| formula | symmetry | system | functional | result | lab value |
|---|---|---|---|---|---|
| Ta5C2N3 | R-3m | - | PBE | formation enthalpy -0.8 eV/atom | - |
| tetragonal YNbO4 | P-4m2 | pressurized to 12 GPa | GW (G0W0 from PBE) | theoretical band gap 2.7 eV | YNbO4 (C2/c) at ambient pressure: band gap = 4.4 eV (transmittance) |